DFT results

When Al0.2Ga0.8As (alloy, F-43m) is measured, the band gap is 1.76 eV (film, low temperature, -400 mV bias, photocurrent onset). With DD-r2SCANH, we obtain for Ga4AlAs5 (R3m) a calculated smallest valence-to-conduction band gap at the same k-point of 1.578 eV.
Calculations on hexagonal AuZn5 (P-62m) with WC yield a density of states within about 0.2 eV of the Fermi energy of 0.156 states/eV per atom.
Calculations on monoclinic Ag2Ga2SeSTe2 (C2) with GW (G₀W₀@r2SCAN) yield a calculated energy band gap of 1.48 eV.
When In0.25Ga0.75N (alloy, P63mc) is measured, the thermal conductivity is 2.8 W/(m K) (film, 608 nm, 295 K, time-domain thermoreflectance). Calculations on InGa3N4 (R3m) with r²SCAN yield a lowest optical phonon frequency at Γ (imaginary shown as negative) of 76.16 cm⁻¹, an orientation-averaged phonon thermal conductivity at room temperature of 73.66 W/mK, a basal-plane (⊥ c) lattice thermal conductivity at room temperature of 89.47 W/mK and a mean phonon thermal conductivity κph at room temperature, excluding phonon-isotope scattering of 83.20 W/mK.
Calculations on cubic YCu2In (Fm-3m) (in the HfCu2In lattice) with PBEsol yield an electron-phonon coupling parameter of 0.236 and an electronic MFP λe (T = 300 K) of 12.84 nm.
With r2SCAN+SOC, we obtain for tetragonal Tl2CaGeS4 (I-42m) a harmonic average of the effective mass of holes over crystal directions of 0.619 m_0.
Calculations on tetragonal LiCuIn2Te4 (I-4) with HSE06 yield a calculated energy band gap of 1.58 eV.
With rVV10, we obtain for trigonal TaZr2Te6 (P-3m1) a lowest optical phonon frequency at Γ (imaginary shown as negative) of 20.79 cm⁻¹.
With optB88-vdW, we obtain for tetragonal Ti4IrAu (P4/mmm) an atomic volume of 16.3 Å3/atom.
With HISS+SOC, we obtain for LaCu2InO4 (P-3m1) a calculated energy band gap of 2.48 eV.
With r2SCAN+rVV10, we obtain for monoclinic BaZnH2O2At2 (Cm) (remark: doubtful: it includes the strain energy of another functional's geometry) a ΔEf of -1.52 eV atom⁻¹.
With PBEsol+D3(BJ), we obtain for BaCu2SiS4 (I-42m) (remark: without LO-TO splitting) a highest optical phonon frequency at Γ of 532 cm⁻¹.
Calculations on cubic Li6PO5I (F-43m) with BLYP yield a calculated energy band gap of 5.50 eV.
Calculations on Si4C3Ge (I-42m) (+1.6% uniaxial strain along [001]) with PBEsol on HSE06 bands + SOC yield a μe along the stress axis at room temperature of 5486 cm² V⁻¹ s⁻¹.
Measurements on MgGeO3 (Pbca) find an optical gap of 5.68 eV (polycrystal, 295 K, diffuse reflectance). With LDA, we obtain for ilmenite-type MgGeO3 (R-3) a calculated energy band gap of 4.04 eV.
Calculations on hexagonal AgAuAl2O4 (P-6m2) (1/1 superlattice) with SCAN+rVV10 yield a harmonic average of the effective mass of holes over crystal directions of 0.392 m_0.
Calculations on hexagonal LaFCl2 (P63/mmc) with r2SCAN+D3(BJ) yield an atomic volume of 24.1 Å3/atom.
Calculations on trigonal Ti3NbGa2N2 (P3m1) with MACE-MPA-0 (machine-learned potential) yield a ΔEf of -1.12 eV atom⁻¹.
With r2SCAN+SOC, we obtain for orthorhombic V3MoSi2 (Fmm2) a density of states within about 0.2 eV of the Fermi energy of 0.973 states/eV per atom.
Calculations on tetragonal Li2MgPbSe4 (I-4) with SevenNet-l3i5 (machine-learned potential) (remark: without LO-TO splitting) yield a highest optical phonon frequency at Γ of 317 cm⁻¹.
Calculations on rhombohedral ZrTi2RuN4 (R3m) with PBEsol yield a calculated energy band gap of 0.00 eV.
Calculations on tetragonal TaHfMoRh (P4mm) with HSE06 yield a density of states within about 0.2 eV of the Fermi energy of 0.358 states/eV per atom.
Calculations on cubic Mg2Sc6NO (Fm-3m) with SevenNet-0 (machine-learned potential) yield a compression modulus of 98 GPa.
With PBEsol, we obtain for rhombohedral Sc2InC (R3m) a ΔEf of -0.58 eV atom⁻¹.